DFT results

Within r²SCAN, Hf2CuC (space group P6_3/mmc) is found to have a shear modulus of 48 GPa and a Young's modulus of 131 GPa.

CaSbS2F (space group P4/nmm) was studied in vdW-DF3-opt2, where its density equals 4.01 g/cm³, its energy above competing phases equals 13 meV/atom and its states at Fermi level equals 0.01 per eV per atom.

Within HSE, PbAsO2Cl (space group P212121) is found to have a calculated band gap of 4.48 eV.

Experiment gives Mo0.25W0.75S2 (alloy, P63/mmc) a band gap of 2.27 eV (1 layer, 300 K, scanning tunnelling spectroscopy). W3MoS8 (space group P-6m2) was studied in HSE, where its calculated band gap equals 1.31 eV.

Within r2SCAN+rVV10, As2SeS2 (space group P2_1/c) is found to have a density of 4.04 g/cm³, an energy above competing phases of 20 meV/atom and a cohesive energy of 3.15 eV/atom.

Within r²SCAN, Ti3CN2 (space group Immm) is found to have a formation energy of -1.66 eV per atom.

Na3V(SO4)3 (space group R3c) was studied in r²SCAN, where its formation energy equals -1.90 eV per atom.

Within r²SCAN, LaMgSiO4F (space group C2/c) is found to have a volume of 12.2 Å³ per atom.

Zr2TiAl3 (space group R-3m) was studied in r²SCAN, where its calculated band gap equals 0.00 eV.

MgAs2O6 (space group P-31m) was studied in r²SCAN, where its depth of the self-trapped hole's level equals 2.04 eV, its hole self-trapping energy equals 0.81 eV and its depth of the level of a hole self-trapped on O equals 2.04 eV.

Within r²SCAN, Hf5TaC4 (11-2) (space group C2/m) is found to have a work function of 3.58 eV.

Within r²SCAN, Cs2Na10Pt13Cu10 (space group C2/m) is found to have a formation energy of -0.23 eV per atom.

1T-chromium ditelluride (space group P-3m1) was studied in r2SCAN+rVV10, where its volume equals 26.0 Å³ per atom.

Within r2SCAN, against HSE06's band edges, a hydrogen interstitial defect in CdAl3Sb3Te (space group Pmm2) is found to have a defect's donor level, below the conduction-band bottom of 0.99 eV, a defect's acceptor level, above the valence-band top of 0.50 eV, a defect's deepest level, from the nearer band edge of 0.50 eV and a formation energy of interstitial H⁺ at the valence-band top of 1.11 eV.

Within r2SCAN+U, Ti7V8SiO28 (space group P1) (remark: the magnetic order is undecided) is found to have a magnetic moment of 0.00 μB per atom.

Bi2Ni9S8 (space group P4/mmm) was studied in r²SCAN, where its largest atomic moment equals 0.39 μB, its magnetisation equals 0.00 T, its size of the spin polarisation at Fermi level equals 0.00 % and its lead of parallel spins over the best other order equals -5 meV per magnetic atom.

NaSnN (space group R3m) was studied in r2SCAN+rVV10, where its formation energy equals -0.21 eV per atom.

Within RPBE, Al16GeAs15 (110) (space group I-43m) is found to have an adsorption energy of Cl by RPBE of -1.39 eV.

Within r²SCAN, Ni8In7SnO24 (space group R3) is found to have a density of 6.96 g/cm³, an energy above competing phases of 66 meV/atom, a cohesive energy of 4.55 eV/atom and a states at Fermi level of 0.12 per eV per atom.

When Na3NbO4 (C2/m) is measured, the volume is 12.25 Å³/atom (300 K, diffraction). Within HSEsol, sodium orthoniobate (Na3NbO4) (space group P2/c) is found to have a volume of 11.8 Å³ per atom.

Within r²SCAN, the (011) surface of LaNb3O9 (space group Pna21) is found to have a surface energy of 1.14 J/m².

Within r²SCAN, Ni5PtZn2 (space group I4/mmm) is found to have a volume of 11.8 Å³ per atom.

OsPt3Sb3As3Te2 (space group R3) was studied in r2SCAN+rVV10, where its formation energy equals -0.34 eV per atom.

Within r²SCAN, Hf3PbB (space group Pm-3m) is found to have a magnetic moment of 0.00 μB per atom.

Within r²SCAN, Sr2V2AsO3 (space group P2/c) is found to have a bulk modulus of 95 GPa.

Within the study of adsorption in HSE06 (starting from r2SCAN's structures), AgAlHfSe4 (110) (space group P4_122) (slab: large) is found to have an adsorption energy of CO by HSE06 of -0.71 eV.

PrCoGe (space group P4/nmm) was studied in r²SCAN, where its formation energy equals -0.59 eV per atom.

Within r²SCAN, interstitial He in Ga3Al5O12 (space group C2/m) is found to have a binding energy of one added He atom of -1.23 eV, a volume that one added He atom takes up of 3.7 Å³ and a change of the cell's net moment with one He atom added of 0.00 μB.

Within r²SCAN, sodium lanthanum titanate (NaLaTi2O6) (space group Cmmm) is found to have a volume of 11.6 Å³ per atom.

Cd9In14GeS32 (space group R3m) was studied in r²SCAN, where its volume equals 23.1 Å³ per atom.

Na8Bi7SbO24 (space group R3) was studied in HSE, where its formation energy equals -1.16 eV per atom.

Li3Mn3O8 (space group C2/c) was studied in r²SCAN, where its density equals 3.93 g/cm³, its energy above competing phases equals 62 meV/atom, its cohesive energy equals 4.70 eV/atom and its states at Fermi level equals 0.18 per eV per atom.